First-principles data

compound & space group & case & functional & remark & result & measured \\
\hline
Fe$_7$Pd & R$\bar{3}$m & - & HISS & - & net spin moment 2.72 μB per atom & - \\
ordered CdSe$_{0.6}$Te$_{0.4}$ & Imm2 & biaxial ε$_∥$ = -0.8%, (010) plane & HSE & - & computed electronic band gap 1.29 eV & CdSe0.6Te0.4 (hexagonal, P63mc): band gap 1.55 eV (film, optical absorption) \\
SrRhSi & P4/nmm & - & r²SCAN & without LO-TO splitting & top zone-centre optical mode 359 cm-1 & - \\
ordered Cs$_{0.5}$Rb$_{0.5}$AuTeSe$_2$ & C2 & - & HSE & - & computed lowest direct bandgap 2.022 eV & - \\
Sn$_2$PbSi$_5$ & P$\bar{4}$2m & uniaxially strained by -0.75% along [001] & HSE & - & lowest optical-branch frequency at the BZ center (negative for an imaginary mode) 60.87 cm-1 & - \\
Rh2PtIn & I4/mmm & - & SG4 & - & heat of formation -0.20 eV atom⁻¹ & - \\
PNbO$_4$ & I4$_1$/a & - & SevenNet-0 (machine-learned potential) & - & heat of formation -2.05 eV atom⁻¹ & - \\
LuScTa2O8 & C2 & on the lattice of YLuTa2O8 & r²SCAN & - & static dielectric constant 31.4 & - \\
MgAs2P2 & P21/c & - & r²SCAN & - & electron effective mass 0.38 m₀ & - \\
MgCN$_2$ & R$\bar{3}$m & - & GGA-PBEsol & - & lowest optical-branch frequency at the BZ center (negative for an imaginary mode) 255.1 cm-1; average ε$_∞$ 3.420; direction-averaged n(0) 1.849; birefringence Δn (n$_e$ − n$_o$) 0.553 & - \\
Si$_3$Ge$_2$Sn & I$\bar{4}$m2 & - & GFN1-xTB (tight binding) & without LO-TO splitting & top zone-centre optical mode 418 cm-1 & - \\
CaY$_2$SnO$_6$ & R3 & biaxial ε$_∥$ = +1.5%, (10$\bar{1}$0) plane & evGW0@r2SCAN & - & computed lowest direct bandgap 5.850 eV & - \\
Mg$_5$In & R32 & - & LDA (VWN) & - & electronic density of states near the Fermi level (within about 0.2 eV) 0.434 states/eV per atom & - \\
ordered Mg$_{0.4}$Zn$_{0.6}$S$_{0.2}$Se$_{0.8}$ & R3m & - & PET-OMat-S (machine-learned potential) & - & second-order elastic constant C$_{44}$ 17.29 GPa; polycrystalline Poisson's ratio ν (Hill average) 0.318; longitudinal sound velocity v$_l$ (polycrystalline) 4.461 km s⁻¹; transverse elastic wave velocity in the polycrystal 2.307 km s⁻¹; Debye temperature (elastic) 265.9 K & - \\
Ga5C3N & P63mc & - & WC & - & computed lowest direct bandgap 0.265 eV & - \\
Li$_6$NBr$_3$ & P$\bar{3}$m1 & keeping the Li$_6$NCl$_3$ lattice & GGA-PBEsol & - & computed electronic band gap 1.97 eV & - \\
TaNbSiC$_3$ & P3m1 & - & PET-OMat-S (machine-learned potential) & - & heat of formation 0.08 eV atom⁻¹ & - \\
SrMg$_2$Ti$_2$O$_7$ & Imm2 & - & LDA & doubtful: it includes the strain energy of another functional's geometry & heat of formation -3.38 eV atom⁻¹ & - \\
zinc-blende CoN & - & uniaxially strained by -1.5% along [110] & LDA & - & electronic density of states near the Fermi level (within about 0.2 eV) 0.687 states/eV per atom; ⟨v$_F$⟩ 5.115 10⁵ m/s; total energy per atom referenced to zero strain 1.154 meV per atom; longitudinal stress in uniaxial tension (+) or compression (−) -2.687 GPa & - \\
ScMoN$_3$ & Pmc2$_1$ & - & PET-OMat-S+D3(BJ) (machine-learned potential) & - & heat of formation -0.93 eV atom⁻¹ & - \\
RuSi2 & Fm-3m & - & HSE & - & computed electronic band gap 0.00 eV & - \\
Mg3ZnSe4 & R-3m & at 10 GPa & mBEEF & - & V/N 17.8 Å^3/atom & - \\
CoCu$_2$In & P4/mmm & keeping the PdCu$_2$In lattice & r²SCAN & - & electronic density of states near the Fermi level (within about 0.2 eV) 0.337 states/eV per atom; ⟨v$_F$⟩ 6.906 10⁵ m/s; spin polarization near the Fermi level -12.60 %; largest on-site spin moment 1.906 μ_B; orientationally averaged unscreened plasma frequency 6.491 eV; Drude ħω_p (ab-plane component) 6.590 eV & - \\
CdSnSeTe & R3m & - & LDA & - & V/N 33.2 Å^3/atom & - \\
HfSn$_2$S$_5$Se & Cm & ε = -4.5% along [001], all other strain components zero & optB88-vdW & - & total energy per atom referenced to zero strain 10.35 meV per atom; longitudinal stress in uniaxial tension (+) or compression (−) -3.363 GPa & - \\
2H-WTe$_2$ & - & - & HSE & - & computed electronic band gap 1.26 eV & WTe2 (1T', 6-layer polytype): band gap 0.06 eV (quantum spin Hall monolayer on bilayer graphene/6H-SiC, ARPES) \\
W4GaGeC2 & P-6m2 & - & r²SCAN & - & basal-plane ρ$_e$-ph at 300 K 31.66 μΩ cm; c-axis electron-phonon resistivity at 300 K 91.00 μΩ cm; λ$_{ep}$ 1.075; electron mean free path at 300 K 2.722 nm & - \\
Ba$_4$H$_4$ICl$_3$ & I4mm & - & r²SCAN & - & electron effective mass 0.55 m₀ & - \\
Ag$_2$Si & P4/nmm & - & GGA-PBEsol & - & electronic density of states near the Fermi level (within about 0.2 eV) 0.396 states/eV per atom & - \\
AuCuCoSn & P3m1 & - & GGA-PBEsol & - & direction-averaged ρλ 12.71 10⁻¹⁶ Ω m²; ρλ perpendicular to the c-axis 11.74 10⁻¹⁶ Ω m²; product of resistivity and electron mean free path along the c direction 15.25 10⁻¹⁶ Ω m²; polycrystalline Poisson's ratio ν (Hill average) 0.431; longitudinal sound velocity v$_l$ (polycrystalline) 3.604 km s⁻¹; transverse elastic wave velocity in the polycrystal 1.254 km s⁻¹ & - \\
orthorhombic CuGeO3 & Pmma & -1% biaxial strain in the (001) plane & PBEsol+SOC & not the ground state & net spin moment 0.20 μB per atom & - \\
wurtzite CdTe & - & 4 GPa & LDA & without LO-TO splitting & top zone-centre optical mode 173 cm-1 & CdTe (F-43m) at ambient pressure: highest zone-centre phonon 141 cm⁻¹ (Raman scattering) \\